Simulation summary

CsKTaBr4I2 (I-4m2) by TM => volume 34.9 Å³/atom
KPF6 (R-3) by r²SCAN+D3(BJ)-ATM => volume 12.7 Å³/atom; vs experiment: KPF6 (Pa-3): volume = 14.32 Å³/atom (diffraction)
Zr2Hf3SSe9 (Cm) by HSE06+D3 => volume 25.4 Å³/atom
BiCdZnNaKSb (Cm) by GGA-PBEsol => volume 29.1 Å³/atom
AgCuO2 (P21/c) by GGA-PBEsol => volume 11.4 Å³/atom; vs experiment: volume = 11.88 Å³/atom (diffraction)
Cu2BaO2 (I41/amd) by GGA-PBEsol => volume 16.1 Å³/atom; vs experiment: volume = 16.48 Å³/atom (diffraction)
Al4Rh2Ru4TiTa (I4mm) by r²SCAN => volume 14.0 Å³/atom
Zn2CdO3 (Cmc21) by CHGNet 0.3.0 (machine-learned potential) => volume 13.8 Å³/atom